First-principles data

We ran HSE06 hybrid DFT on TaAu (Cmme, No. 67) (10 GPa) (remark: without LO-TO splitting) and found that its highest Γ-point phonon frequency is 204 cm⁻¹.
We ran r2SCAN meta-GGA on Zr3C2 (P-3m1) and found that its cell volume per atom is 16 A^3/atom.
When KTaO3 (Pm-3m) (+2% uniaxial strain along [111]) is calculated with rev-vdW-DF2, the cell volume per atom is 13 A^3/atom. Experimentally, unstrained KTaO3 (Pm-3m) has a volume of 12.69 Å³/atom (298 K, diffraction).
We ran SevenNet-l3i5 (machine-learned potential) on Ba4MgCdBi4 (Cm) and found that its compression modulus is 20 GPa.
When SrMg2Ag4 (I4/mmm) is calculated with DFT (PBEsol), the compression modulus is 60 GPa.
We ran HSE06 hybrid DFT on Ca2Li2SeTeF2 (P4mm, No. 99) and found that its cell volume per atom is 19 A^3/atom.
When HfW3B4 (Pmm2, No. 25) is calculated with PET-OMAD-S (machine-learned potential) (remark: without LO-TO splitting), the highest Γ-point phonon frequency is 653 cm⁻¹.
When TaMo5 (P4/mmm, No. 123) is calculated with DFT (PBEsol), the phonon-limited basal-plane resistivity at room temperature is 5.160 μΩ-cm, the c-axis resistivity due to electron-phonon scattering at room temperature is 5.680 μΩ-cm, the electron-phonon coupling constant λ is 0.305 and the electron MFP at room temperature is 15.54 nm.
When Na3SrCa2AsSb2 (Amm2, No. 38) is calculated with PET-OMat-S (machine-learned potential), the compression modulus is 32 GPa.
We ran r2SCAN meta-GGA on LaYAl2 (Amm2, No. 38) and found that its room-temperature resistivity is 92 μΩ-cm.
We ran DFT (PBEsol) on TaNb3C2N2 (P-6m2, No. 187) and found that its cell volume per atom is 11 A^3/atom.
We ran r2SCAN+D3(BJ) on YHBrI (P63mc) (remark: without LO-TO splitting) and found that its highest Γ-point phonon frequency is 1011 cm⁻¹.
When KSr2O6I (R-3, No. 148) (-0.75% biaxial strain parallel to (11-20)) is calculated with DD-RSH-CAM, the calculated band-gap energy is 7.1 eV.
When CdHgSTe (Pmm2, No. 25) (+0.8% biaxial strain parallel to (001)) is calculated with GAM, the energy relative to the unstrained structure is 0.324 meV atom⁻¹ and the half-trace of the in-plane stress tensor (compression negative) is 0.302 GPa.
When In4AlAs3Sb2 (R3m, No. 160) (-1.5% biaxial strain parallel to (0001)) is calculated with HSE06 hybrid DFT, the D(E) averaged from about 0.2 eV below to about 0.2 eV above E_F is 0.023 states/eV per atom, the energy relative to the unstrained structure is 4.813 meV atom⁻¹ and the half-trace of the in-plane stress tensor (compression negative) is -1.753 GPa.
When YScSeS (Cm, No. 8) is calculated with DFT (PBEsol), the aggregate compressional wave velocity V_P is 5.808 km s⁻¹, the speed of sound (shear waves, polycrystal) is 3.343 km s⁻¹ and the Θ_D (elastic) is 406.0 K.
When MgPd3Ag2 (P-3m1, No. 164) is calculated with HSE06 hybrid DFT, the cell volume per atom is 16 A^3/atom.
When gamma-Ge3N4 is calculated with r2SCAN meta-GGA, the lowest ω_opt(Γ) (< 0 if imaginary) is 155.2 cm⁻¹, the orientationally averaged electronic relative permittivity ε_r,∞ is 6.312, the directionally averaged long-wavelength refractive index is 2.512 and the birefringence Δn (n_e − n_o) is 0.000. When it is measured, the refractive index is 2.4 (Brillouin scattering combined with laser ultrasonics).
When Sn (C2/m, No. 12) is calculated with r2SCAN meta-GGA, the cell volume per atom is 37 A^3/atom. When Sn (I41/amd) is measured, the volume is 27.05 Å³/atom (diffraction).
When Cu2HgSnSe3Te (Cm, No. 8) is calculated with PET-OMAD-S (machine-learned potential), the formation enthalpy is -0.2 eV per atom.
We ran GW (G0W0 from r2SCAN) on ordered CdS0.8Te0.2 (R3m, No. 160) and found that its calculated band-gap energy is 0.7 eV. Measurements on CdS0.8Te0.2 (alloy, wurtzite, P63mc) find an optical gap of 2.0 eV (film, direct allowed transition, optical transmission).
We ran r2SCAN+SOC on MgHfCu4Zn2 (P4/mmm, No. 123) and found that its D(E) averaged from about 0.2 eV below to about 0.2 eV above E_F is 0.334 states/eV per atom.
When BaSrBi2O2Te3 (Cm, No. 8) is calculated with HSE06 hybrid DFT, the formation enthalpy is -1.4 eV per atom.
We ran DFT-LDA on NaSrIrH6 (F-43m, No. 216) (remark: without LO-TO splitting) and found that its highest Γ-point phonon frequency is 2058 cm⁻¹.